First-principles data

According to r2SCAN, Na2Ga2GeS6 in Fdd2 has an atomic volume of 23.7 Å³/atom. Experiment gives it a volume of 23.31 Å³/atom (293 K, diffraction).
At the PBEsol level, In9Ni2K in P6/mmm, #191 shows an atomic volume of 23.5 Å³/atom. Experiment gives it a volume of 23.64 Å³/atom (293 K, diffraction).
According to r2SCAN, SnAg2Tl2Te4 in P2/c, #13 has an atomic volume of 32.1 Å³/atom.
According to r2SCAN+rVV10, SnPt2Li2 in P-3m1, #164 has an atomic volume of 18.0 Å³/atom.
At the r2SCAN level, Au4Cr in I4/m, #87 shows an atomic volume of 17.1 Å³/atom.
At the r2SCAN+rVV10 level, Cd2Ba3P4 in C2/m, #12 shows an atomic volume of 27.4 Å³/atom.
At the PBEsol level, Pd2InAl in P4/mmm shows an atomic volume of 15.6 Å³/atom.
At the r2SCAN level, ScRuGe in P-62m shows an atomic volume of 16.1 Å³/atom.
At the r2SCAN level, In5Au3La2 in Cmc2_1, #36 shows an atomic volume of 24.0 Å³/atom.
At the r2SCAN+rVV10 level, ErNa3I6 in C2, #5 shows an atomic volume of 37.1 Å³/atom.
At the r2SCAN+rVV10 level, C8N2F4 in C2, #5 shows an atomic volume of 14.0 Å³/atom. Experimentally, C8N2F4 (P212121) has a volume of 13.27 Å³/atom (100 K, diffraction).
According to r2SCAN, NiLa2N in Cmcm, #63 has an atomic volume of 20.5 Å³/atom.